NiB (P63/mmc) by HISS => computed electronic band gap 0.00 eV; vs experiment: NiB (Cmcm): band gap = 0 eV (metallic, no gap)
KCdTlCl6 (P312) by DFT (LDA) (remark: doubtful: it relaxed to a cell whose proportions differ from the given one's by over 8%; without LO-TO splitting) => highest optical phonon frequency at Γ 252 cm^-1
CuSnBi (P63mc), at 4 GPa by r2SCAN-L => V/N 23.4 Å³ per atom
KF2 (R-3m) by r2SCAN+D3(BJ)-ATM => V/N 20.7 Å³ per atom
TiGaSi (Cmcm), +1.2% biaxial strain in the (001) plane by SevenNet-0 (machine-learned potential) => lowest q = 0 optical phonon frequency ν_opt (minus sign if imaginary) 62.33 cm^-1
Ca2GaSn (P4/mmm) by HSE12s (remark: without LO-TO splitting) => highest optical phonon frequency at Γ 208 cm^-1
ZrO2 (Pca21) by DFT-r2SCAN => lattice constant a 5.287 Å, lattice constant b 5.073 Å, cell parameter along the c axis 5.098 Å, mass density 5.986 g cm⁻³, mean nearest-neighbor separation 2.068 Å, min. O–1NN distance 2.038 Å; vs experiment: a = 5.26, b = 5.068, c = 5.077 Å (diffraction, on the paper's own axes); ZrO2 (phase not stated): density = 5.76 g/cm³
Ag2InGaSe4 (I-42m) by DFT (LDA) => V/N 25.3 Å³ per atom